Simulation summary

Compound, Symmetry, Case, Theory, Remark, Result, experimental value
Ba5Ta4O15, P-3m1, "Au substituting for Ta (3-fold site), 1 in 4", DD-r²SCANH, -, calculated width of the largest electronic gap close to EF 3.758 eV; calculated E_gap (HOMO-LUMO) 3.758 eV, "undoped Ba5Ta4O15 (P-3m1): band gap = 3.98 eV (powder, UV-vis diffuse reflectance)"
MgO, No. 186, "(11-20) surface plane, 8.1 Å film", revTPSS, -, CBM depth below vacuum 2.38 eV, MgO (Fm-3m): electron affinity = 0.85 eV
Ga3Al3N4As2, P3m1, "neutral Ga vacancy (next to 4 N), 36-atom cell, from the pure elements", DFT (LDA), doubtful: it includes the strain energy of another functional's geometry, formation enthalpy 0.95 eV, -
Hg2NiTeO6, No. 148, -, SOGGA, not the ground state, largest on-site spin moment 1.562 Bohr magnetons, -
beta-Nb2C, -, "As_Nb center, 1 in 18", DFT (r2SCAN), -, N(E) within ~0.4 eV of EF 0.428 states/eV per atom, -
TiTaRu4Al2, No. 123, "neutral V_Al center (site 2 of 2), 32-atom cell", DFT (PBEsol), -, N(E) within ~0.4 eV of EF 0.718 states/eV per atom, -
Pd5CuAl6, P2/m, "neutral H interstitial, 24-atom cell, from the pure elements", vdW-DF-cx, doubtful: it includes the strain energy of another functional's geometry, formation enthalpy 0.86 eV, -
Zn2In3, -, "(100)-cut slab, about 11 Å thick", DFT (PBEsol), -, vacuum work function 4.16 eV, -